DFT results

According to GGA-PBEsol, AuY₂Si₂ (P4/mbm, No. 127) has an energy of formation of -0.88 eV/atom.

At the MACE-MPA-0 (machine-learned potential) level, Sc₂YN₃ (P4/nmm, No. 129) shows an energy of formation of -1.83 eV/atom.

According to GAM, Cu₁₆AuAg₃Hf₄ (P4̄3m, No. 215) (remark: doubtful: it includes the strain energy of another functional's geometry) has an energy of formation of -0.04 eV/atom.

According to DFT-LDA, ordered Hg₀.₂Zn₀.₈S₀.₂Te₀.₈ (R3m, No. 160) (remark: doubtful: it includes the strain energy of another functional's geometry) has an energy of formation of -0.23 eV/atom.

At the PET-OMat-S (machine-learned potential) level, AlPdIrZr (F4̄3m, No. 216) shows an energy of formation of -0.86 eV/atom.

According to MACE-MPA-0 (machine-learned potential), Mg4Pd5Bi (P4/mmm) has an energy of formation of -0.63 eV/atom.

According to GGA-PBEsol, Sb4SiSe4S4 (Imm2) has an energy of formation of -0.30 eV/atom.

Experiment gives NiSi (Pnma) a formation enthalpy of -20.5 kcal/mol (298 K). According to DFT-LDA, orthorhombic nickel monosilicide (Pnma, No. 62) (remark: doubtful: it includes the strain energy of another functional's geometry) has an energy of formation of -0.59 eV/atom.

At the HSE06 hybrid DFT level, PbSnLi₄S₄Se₂ (Cm, No. 8) shows an energy of formation of -0.88 eV/atom.

According to SevenNet-0 (machine-learned potential), CaCo4In6 (I-42m) has an energy of formation of -0.10 eV/atom.

According to rVV10, a two-dimensional (2D) nanosheet of MgGe₂I₆ (C2/m, No. 12) (number of layers: 1) has an energy of formation of -0.86 eV/atom.

According to revTPSS, Sn₄Ag (Ccce, No. 68) (remark: doubtful: it includes the strain energy of another functional's geometry) has an energy of formation of -0.06 eV/atom.

At the GGA-PBEsol level, ordered ZnSi₀.₅Ge₀.₅P₂ (I4̄, No. 82) shows an energy of formation of -0.27 eV/atom.

At the SevenNet-0 (machine-learned potential) level, ZrAuCu4 (F-43m) shows an energy of formation of -0.26 eV/atom.

At the SevenNet-0 (machine-learned potential) level, SnAuEr (P6₃mc, No. 186) shows an energy of formation of -0.81 eV/atom.

According to TM, Mo₈Ta (I4/mmm, No. 139) (remark: doubtful: it includes the strain energy of another functional's geometry) has an energy of formation of -0.06 eV/atom.

According to GGA-PBEsol, ordered Sn₂Ge₀.₅Si₀.₅C (Pm, No. 6) has an energy of formation of 0.58 eV/atom.

At the GGA-PBEsol level, Y₅N (R3̄m, No. 166) shows an energy of formation of -0.58 eV/atom.

According to MS-B86bl, BaPd2Au (R-3m) (remark: doubtful: it includes the strain energy of another functional's geometry) has an energy of formation of -0.52 eV/atom.

At the r2SCAN meta-GGA level, BiCa₄Te₂Br (Cccm, No. 66) shows an energy of formation of -1.73 eV/atom.

According to r2SCAN+D3(BJ), GaRh₆Mo (P4/mmm, No. 123) has an energy of formation of -0.34 eV/atom.

At the HSE06 hybrid DFT level, CaSrNF (R3m, No. 160) shows an energy of formation of -1.96 eV/atom.

At the HSE06 hybrid DFT level, Nb₂CN (Cmc2₁, No. 36) (remark: doubtful: it includes the strain energy of another functional's geometry) shows an energy of formation of -0.77 eV/atom.

Measurements on ZnSc (Pm-3m) find a formation enthalpy of -83 kJ/mol (298 K, high-temperature direct synthesis calorimetry). At the DFT-LDA level, B2 ZnSc (Pm3̄m, No. 221) (remark: doubtful: it includes the strain energy of another functional's geometry) shows an energy of formation of -0.37 eV/atom.

According to DFT-LDA, ordered Hg₀.₅Zn₀.₅S₀.₅Te₀.₅ (P2, No. 3) (remark: doubtful: it includes the strain energy of another functional's geometry) has an energy of formation of -0.29 eV/atom.

According to PET-MAD-S 1.6 (machine-learned potential), AlZr₄C₂Sb (P6̄m2, No. 187) has an energy of formation of -0.88 eV/atom.

At the optPBE-vdW level, Mg2ZrTiO6 (P21/c) (remark: doubtful: it includes the strain energy of another functional's geometry) shows an energy of formation of -3.21 eV/atom.

At the PET-OMat-S (machine-learned potential) level, ordered Ti₅Al₀.₅Ga₀.₅ (C2/m, No. 12) shows an energy of formation of -0.18 eV/atom.

At the MACE-MPA-0 (machine-learned potential) level, FeLa₂MgSe₅S (P1, No. 1) shows an energy of formation of -1.24 eV/atom.

At the GGA-PBEsol level, Li3Ag3Au5 (Cm) shows an energy of formation of -0.30 eV/atom.

According to PET-MAD-S 1.6 (machine-learned potential), Sc₅SiSe₄ (I4/m, No. 87) has an energy of formation of -1.68 eV/atom.

According to rVV10, In₃BiSb₂Te₉ (Cm, No. 8) has an energy of formation of -0.19 eV/atom.